Calculated properties

barium monogermanide (space group #63) | PBE+D3 | V/N: 32.5 Å³ per atom; vs expt.: volume = 32.45 Å³/atom (diffraction)